DFT results

PBE+D3(BJ) gives C2As2Te [P-3m1] a N(E) within ~0.4 eV of EF of 0.233 states/eV per atom. revPBE gives a (1 0 0)-oriented LaCuSbO surface [P4/nmm] (8.2 Å film) a surface formation energy of 0.59 J m-2. RPBE gives a (0 0 1)-oriented CoNi2Si6 surface [Immm] (11.3 Å film) a N(E) within ~0.2 eV of EF of 0.219 states/eV per atom. PBE+D3(BJ) gives a sheet of In3GaTeSe3 [Cm] (2 layers) (remark: doubtful) a VBM depth below vacuum of 5.65 eV. PBE+D3(BJ) predicts that WVS4 [P-6m2] has an a-axis length of 3.147 Å and a c-axis length of 11.86 Å. Measurements on the (111) surface of Pd (Fm-3m) find a work function of 5.44 eV ((111) face). DFT-PBE predicts that a (1 1 1)-oriented face-centered cubic Pd surface (11.2 Å film) has a workfunction of 5.22 eV. PET-OMAD-S (machine-learned potential) gives In4As3N [Pm-3m] a heat of formation of 0.28 eV/atom. DFT-PBE gives the (100) surface of In3PAs2 [Imm2] (4.3 Å film) (remark: doubtful: it includes the strain energy of another functional's geometry) a surface formation energy of 0.39 J m-2. DFT (LDA) gives In2Al3As5 [C2] an orientationally averaged effective hole mass (harmonic average) of 0.160 m0. rev-vdW-DF2 predicts that VSnSe4 [P2/m] has an a-axis length of 5.776 Å, a b of 3.569 Å, a c-axis length of 6.727 Å and a cell angle beta (conventional cell) of 92.30 degrees. DFT-PBEsol gives a (0 0 1)-oriented CoAl5 surface [P2/m] (13.0 Å film) a N(E) within ~0.2 eV of EF of 0.538 states/eV per atom. WC predicts that Zn substituting for Cr in CrF3 [R-3c] (25% Zn) has a net spin magnetisation per cell of 8 Bohr magnetons and a largest atomic spin magnetic moment of 2.545 Bohr magnetons. DFT-PBE predicts that AlInPAs [I212121] has a heat of formation of -0.39 eV/atom. DFT-r2SCAN predicts that a (11-20)-oriented TiNbRu4Al2 surface [R-3m] (8.6 Å film) has a calculated energy band gap of 0.00 eV. DFT (LDA) gives a (0 1 0)-oriented orthorhombic CsPbBr3 surface [Pnma] (9.1 Å film) a calculated energy band gap of 3.11 eV. rev-vdW-DF2 gives a two-dimensional crystal of Ge2SSe [Pmc21] (4 layers) (remark: doubtful) a cleaving energy of 0.47 J m-2. As measured, Ti2O3 (R-3c) has a formation enthalpy of -1520.8 kJ/mol, or -3.1525 eV/atom (298 K). DFT (LDA) gives corundum-type Ti2O3 [R-3c] (remark: doubtful: it includes the strain energy of another functional's geometry) a heat of formation of -3.32 eV/atom. DFT (LDA) gives Pt2STe [R3m] a N(E) within ~0.2 eV of EF of 0.532 states/eV per atom and an average vF of 6.547 10⁵ m/s. DFT-PBEsol gives CuAlTe2 [R-3m] a heat of formation of -0.15 eV/atom. PET-OMat-S (machine-learned potential) gives a (11-20)-oriented Li2ZnSi3 surface [P3m1] (8.1 Å film) a surface formation energy of 0.79 J m-2. DFT-r2SCAN gives CuInHfO4 [Imma] (remark: doubtful: the cells may differ in a second way, such as a distortion that only some of them made, so their differences needn't come from the stated change) an average bond length from Hf to its 4 closest atoms of 2.072 Å. In experiments on MoSSe (P3m1), the optical gap is 1.78 eV (film, 1 layer, 0 K, photoluminescence of the neutral exciton). DFT-HSE06 predicts that a Cl-for-Se substitution (Cl(Se)) in MoSSe [P-6m2] (1 in 8) has a calculated largest spacing between adjacent energy levels near the Fermi level of 0.718 eV, a calculated HOMO-LUMO gap of 0.000 eV, a net spin magnetisation per cell of 1 Bohr magnetons and a largest atomic spin magnetic moment of 0.214 Bohr magnetons. SevenNet-l3i5 (machine-learned potential) gives a two-dimensional crystal of CrCl3 an average two-dimensional elastic modulus E2D of 35.51 N/m. DFT (LDA) gives the (100) surface of PbRuO4 [P-421m] (9.5 Å film) a N(E) within ~0.2 eV of EF of 0.438 states/eV per atom. DFT-r2SCAN predicts that TaW2Ge2Si4 [Cm] (remark: doubtful: it includes the strain energy of another functional's geometry) has a heat of formation of -0.18 eV/atom. Experiment gives Ag2O3 (Fdd2) a formation enthalpy of 33.9 kJ/mol (298 K). SevenNet-l3i5 (machine-learned potential) gives Ag2O3 [Fdd2] a heat of formation of 0.07 eV/atom. DFT-PBEsol predicts that a (0 1 0)-oriented SnGeO4 surface [Cmmm] (13.1 Å film) has a VBM depth below vacuum of 7.47 eV. PBE+D3(BJ) predicts that a two-dimensional crystal of Ti2N2ClBr [Pmm2] (1 layer) has an average nearest-neighbor distance of 2.175 Å, a thickness excluding van der Waals radii of 5.353 Å, an a-axis length of 3.299 Å and a b of 3.924 Å. DFT-PBEsol predicts that a neutral O interstitial defect (O(i)) in Al2AsP [P-4m2] (32-atom cell, from the pure elements) has a defect formation enthalpy ΔHf of -2.02 eV. PET-OMat-S (machine-learned potential) gives Al3PAs2 [P3m1] a heat of formation of -0.52 eV/atom. LAK predicts that SnGe4STe4 [R3m] (remark: doubtful: it includes the strain energy of another functional's geometry) has a heat of formation of 0.00 eV/atom. When In0.5Ga0.5N (alloy, wurtzite, P63mc) is measured, the band gap is 1.75 eV (film, 295 K, optical absorption). DFT-PBEsol gives InGaN2 [Cm] a calculated energy band gap of 0.46 eV.